rhombohedral PtSe2 [R-3m], under an applied pressure of 1 GPa | r²SCAN+D3(BJ) | volume per atom: 22 Å3/atom; vs experiment: PtSe2 (P-3m1) at ambient pressure: volume = 20.18 Å³/atom (diffraction)